Formula; Space group; Functional; Formation energy per atom [eV atom⁻¹]; experiment
Zr3NbO8; I-42m; r²SCAN; -3.4; -
Mn2NH2; C2/m; r²SCAN; -0.2; -
Rb5OCl3; P4/mmm; r²SCAN; -1.8; -
KNaSnSi; C2/c; r²SCAN; -0.2; -
AgNi2F6; P21/c; r2SCAN+U; -1.9; -
GdFeO3; Pnma; r²SCAN; -2.8; formation enthalpy -1360 kJ/mol, or -2.82 eV/atom (298.15 K, solid-state electrochemical cells and DSC)
Na2Hg3S4; Ibam; r2SCAN+rVV10; -0.6; -
Li2NiFeO4; P2/m; r²SCAN; -1.7; -
TlMn3O6; C2/m; r2SCAN+rVV10; -1.9; -
LiBaSb; F-43m; r²SCAN; -0.9; -
GdYI5Br; P1; r2SCAN+rVV10; -1.7; -
RbTaF6; P63/mmc; PBE; -3.3; -
Ac2CoNpO6; P2_1/c; r²SCAN; -3.1; -
Ti2SnB; R-3m; r²SCAN; -0.5; -
KCu4Se3; P4/mmm; rev-vdW-DF2; -0.4; -
HfOsB; Pnma; PBE; -0.5; -